crystal; symmetry; case; functional; computed smallest direct gap [eV]; measured
InGaSc2N4; No. 111; on the lattice of InGaAl2N4; GW (G0W0@PBE); 3.354; -
Mo3S4Te2; -; nanosheet, +0.8% uniaxial strain along a shortest lattice vector; PBE0@PBE; 2.768; -
tetragonal BaTiO3; No. 99; at 7.5 GPa; GW (G0W0@PBE); 3.583; BaTiO3 (tetragonal, P4mm) at ambient pressure: smallest direct gap = 3.13 eV (single crystal, 298 K, from k^2 extrapolation, optical absorption edge)
cubic GaN; -; +2.4% biaxial strain in the (001) plane, other dimensions held; PBE+D3(BJ)-ATM; 1.281; unstrained GaN (F-43m): band gap = 3.28 eV
Li6PBi; P-6m2; +1.5% biaxial strain in the (0001) plane, other dimensions held; PBE0; 2.245; -
InGa3AlSbAs4; No. 8; -; r2SCAN; 0.554; -
Hg4GeS6; No. 9; -; HSE06@PBE; 1.108; -
GeSi3; P3m1; +1.2% biaxial strain in the (0001) plane; PBE0; 1.835; -